Computed values

We ran HLE17 on Ag2CdGeSe2S2 (P1) and found that its average electron effective mass is 0.19 m_e.

We ran DFT (PBEsol) on Cu₃AsTe₄ (#121) (uniaxial strain ε = +2% along [100]) and found that its density of electronic states g(E) within roughly 0.2 eV on either side of the Fermi level is 0.385 states/eV per atom, its strain energy per atom is 1.331 meV atom⁻¹ and its uniaxial stress (tension positive) is 0.814 GPa.

When HfV₂Ga₄ (#139) is calculated with hybrid DFT (HSE06) (remark: without LO-TO splitting), the top zone-centre optical mode is 314 cm-1.

We ran DFT (r2SCAN) on AuIn2 (Fm-3m) (-0.8% uniaxial strain along [111]) and found that its volume is 23.7 Å3/atom. As measured, unstrained AuIn2 (Fm-3m) has a volume of 22.91 Å³/atom (diffraction).

We ran hybrid DFT (HSE06) on Au₃Ag₂ (#12) (ε_biax = +1.2% in the (001) plane) and found that its calculated E_g is 0.00 eV.

When K₂YO₆I (#225) is calculated with DFT (r2SCAN) (remark: without LO-TO splitting), the top zone-centre optical mode is 797 cm-1.

When YNbSe₄ (#15) is calculated with PET-MAD-S 1.6 (machine-learned potential), the lowest Γ-point phonon frequency excluding acoustic modes (imaginary reported as negative) is 61.55 cm-1.

We ran hybrid DFT (HSE06) on ZrCoBi (#216) (uniaxial strain ε = -2% along [110]) and found that its calculated E_g (direct) is 2.141 eV.

When Cs4BaSr3As2Sb2 (Fmm2) is calculated with PET-OMAD-S+D3(BJ) (machine-learned potential), the volume is 41.2 Å3/atom.

When ordered AlP₀.₈As₀.₂ (#44) is calculated with PET-OMat-S+D3(BJ) (machine-learned potential) (remark: without LO-TO splitting), the top zone-centre optical mode is 454 cm-1.

We ran SevenNet-0 (machine-learned potential) on LiPbIrH₆ (#216) (remark: doubtful: the cell is unstable against strain in DFT) and found that its polycrystalline longitudinal elastic wave velocity v_l is 2.776 km/s, its aggregate shear-wave velocity V_S is 1.073 km/s and its Debye temperature Θ_D from the average sound velocity is 166.6 K.

We ran r²SCANh on CdHg₃S₂Te₂ (#38) and found that its volume is 30.1 Å3/atom.

When Hf₂WN₃ (#139) is calculated with SevenNet-l3i5 (machine-learned potential), the lowest Γ-point phonon frequency excluding acoustic modes (imaginary reported as negative) is -192.7 cm-1.

We ran DFT (r2SCAN) on ZnCuAg₄ (#12) and found that its density of electronic states g(E) within roughly 0.2 eV on either side of the Fermi level is 0.259 states/eV per atom.

When MoRh₂Al (#123) is calculated with OFR2, the formation energy from the elements is -0.61 eV per atom.

We ran DFT (PBEsol) on MgZnHg₂O₄ (#2) and found that its reciprocal of the direction-averaged inverse hole effective mass is 1.169 m_e, its Voigt–Reuss–Hill shear modulus is 34.48 GPa, its Young's modulus E in the Hill approximation is 92.43 GPa, its highest zone-center phonon frequency of the computed cell is 621.4 cm-1, its alloy formation enthalpy from the C2/c parent compounds MgHgO₂ and ZnHgO₂ is 0.257 meV atom⁻¹ and its polycrystalline Poisson's ratio ν (Hill average) is 0.340.